Computed values

When cubic LiSc2Pt (#225) is calculated with WC, the density of states within about 0.2 eV of the Fermi level is 0.724 states/eV per atom and the mean Fermi velocity is 2.320 10⁵ m/s.
In the lab, KBe2BO3F2 (R32) shows an optical gap of 8.43 eV (UV absorption edge). When rhombohedral KBe2BO3F2 (#155) is calculated with PBE, the computed band gap is 6.28 eV.